21R-SiC, +1.6% biaxial strain in the (10-10) plane, other dimensions held
functional: DFT (PBEsol)
computed min. direct gap: 2.812 eV
measured: unstrained SiC (3C, F-43m): smallest direct gap = 6.0 eV (298 K)

cubic GaBaLi3Te4 in P-43m
functional: DFT (PBEsol)
computed min. direct gap: 1.261 eV

tetragonal TaScO4 in I-4m2
functional: PBE0
computed min. direct gap: 5.259 eV

WMo2Si6 in C222, +3% biaxial strain in the (010) plane
functional: PBE0
computed min. direct gap: 1.683 eV

CdPbSSe in Pmm2, on the lattice of CdHgSSe
functional: DFT-LDA
computed min. direct gap: 0.988 eV

orthorhombic AgCdPO4 in Cmcm, -1.5% biaxial strain in the (001) plane
functional: DFT (PBEsol)
computed min. direct gap: 1.767 eV

orthorhombic ordered In0.25Ga0.25Al0.5P in Pmm2
functional: HSE06@PBE
computed min. direct gap: 2.280 eV

4H-ZnS
functional: HSE06@PBE
computed min. direct gap: 3.354 eV
measured: band gap = 3.85 eV (4H)

Al2SSe2 in P3m1, at 3 GPa
functional: HSE06 hybrid DFT
computed min. direct gap: 2.005 eV

zinc-blende CuCl in F-43m
functional: DFT (PBE)
computed min. direct gap: 0.508 eV
measured: band gap = 3.4 eV (4 K)

InS, freestanding sheet, +1.6% uniaxial strain in its plane, at right angles to a shortest lattice vector, other dimensions held
functional: HSE06 hybrid DFT
computed min. direct gap: 2.513 eV

tetragonal Zr2LaNaO6 in P4/mmm, at 2 GPa
functional: DFT-LDA
computed min. direct gap: 3.222 eV

orthorhombic ordered AlAs0.75Sb0.25 in Pmm2, -1.6% biaxial strain in the (100) plane
functional: PBEsol0
computed min. direct gap: 2.320 eV

wurtzite GaAs in P6_3mc, +2% biaxial strain in the (10-10) plane
functional: GW (G0W0 from PBE)
computed min. direct gap: 0.880 eV
measured: unstrained GaAs (zincblende, F-43m): band gap = 1.43 eV

trigonal AlGaInP3 in P3m1, +2% biaxial strain in the (0001) plane
functional: TASK
computed min. direct gap: 1.952 eV

LiZnP in F-43m, -1% biaxial strain in the (001) plane
functional: mBJ
computed min. direct gap: 2.657 eV

Sn2Ge2Se5S3, sheet
functional: GLLB-SC
computed min. direct gap: 0.955 eV

MgCdZn6O8 in Cm, +1% biaxial strain in the (001) plane
functional: r2SCAN+D3(BJ)-ATM
computed min. direct gap: 1.261 eV

ZrS2, freestanding sheet, on the lattice of PtS2
functional: r2SCAN meta-GGA
computed min. direct gap: 1.947 eV

monoclinic ordered AlAs0.25Sb0.75 in Cm, +1.5% biaxial strain in the (010) plane
functional: PBE0
computed min. direct gap: 1.970 eV

PtSn2S2Se4, freestanding sheet, +3.2% biaxial strain in its plane
functional: HSE06@PBE
computed min. direct gap: 2.022 eV

B2NAs in P-4m2, -1% biaxial strain in the (110) plane
functional: HSE06 hybrid DFT
computed min. direct gap: 0.820 eV

rhombohedral ordered Cs2Hf0.5Ti0.5Cl6 in R-3m, at 2 GPa
functional: DFT (PBEsol)
computed min. direct gap: 2.348 eV

tetragonal ordered Ge0.5Si0.5O2 in I4_1md, +1% uniaxial strain along [110]
functional: DFT (PBE)
computed min. direct gap: 3.069 eV